DFT results

cubic Nb3Sn
functional: PET-OMAD-S (machine-learned potential)
volume: 18.2 Å³/atom
measured: volume 18.49 Å³/atom (diffraction)

Mg2CdZnTe4 [P-4m2], +2% biaxial strain in the (110) plane
functional: WC
volume: 33.0 Å³/atom